DFT results

Ge1 Ni1 Pt1 Si1 in #11, +3% uniaxial deformation along [100] / PBE / volume 14.8 A^3/atom
Ga1 In1 P1 Sb1 in #160, +0.8% uniaxial deformation along [0001] / revPBE+D3 / volume 27.6 A^3/atom
Bi1 In1 Ni2 in #31, +3.6% uniaxial deformation along [010] / PBEsol / volume 17.1 A^3/atom
titanium trialuminide in #12 / EAM (force field) / volume 16.4 A^3/atom
B2 Ga1 In1 N4 in #156 / PBEsol / volume 9.4 A^3/atom
Cu2In2S3Se in C2, -0.5% biaxial strain in the (001) plane / PBEsol / volume 21.5 A^3/atom
C1 Ge1 Si2 in #8, -2.4% isotropic strain within the (010) plane / PET-OMat-S (machine-learned potential) / volume 14.7 A^3/atom
Lu1 N8 O6 Si6 Y3 in #8 / PBEsol / volume 11.6 A^3/atom
Hf1 Mo1 N2 in #123 / PET-OMAD-S (machine-learned potential) / volume 10.6 A^3/atom
Co1 Fe6 Ni1 in #38, +0.5% isotropic strain within the (001) plane / EAM (force field) / volume 11.7 A^3/atom
In3 N8 Sc5 in #25, +2.4% uniaxial deformation along [010] / PBE / volume 12.2 A^3/atom
potassium fluoride in #225 / r2SCAN / volume 18.8 A^3/atom; vs experiment: volume = 19.11 Å³/atom (diffraction)
cubic barium stannate in #221, -2.4% isotropic strain within the (110) plane / rigid-ion Morse (force field) / volume 13.6 A^3/atom; vs experiment: unstrained BaSnO3 (Pm-3m): volume = 13.87 Å³/atom (diffraction)
O6 Sr2 Ta1 Ti1 in #225 / MACE-MPA-0 (machine-learned potential) / volume 12.9 A^3/atom
Mg1 O3 Zn2 in #8, -1.6% isotropic strain within the (001) plane / rigid-ion Morse (force field) / volume 11.6 A^3/atom
Ga4 Li4 S3 Se5 in #156 / PBE+D3(BJ) / volume 20.5 A^3/atom
titanium orthosilicate in #65 / PET-OMat-S+D3(BJ) (machine-learned potential) / volume 9.2 A^3/atom
C1 Eu1 Se1 Zn2 in #156, -1% isotropic strain within the (0001) plane / PBE / volume 18.0 A^3/atom
Bi2 Pd2 Sr1 Zr1 in #160 / PET-OMAD-S (machine-learned potential) / volume 24.8 A^3/atom
delta-Ni<sub>5</sub>Ga<sub>3</sub>, -2% uniaxial deformation along [001] / r2SCAN / volume 11.5 A^3/atom; vs experiment: unstrained Ni5Ga3 (Cmmm): volume = 11.92 Å³/atom (diffraction)
In5Al3P4As4 in Cm / SevenNet-l3i5+D3(BJ) (machine-learned potential) / volume 24.8 A^3/atom
WMoO6 in Pmm2, -4.5% biaxial strain in the (001) plane / PBEsol / volume 13.7 A^3/atom
Ga4 N6 Sc1 Y1 in #8, -0.8% isotropic strain within the (100) plane / PET-OMAD-S (machine-learned potential) / volume 12.6 A^3/atom
Al1 As1 Ga5 P5 in #8, +1% isotropic strain within the (001) plane / GFN1-xTB (tight binding) / volume 23.9 A^3/atom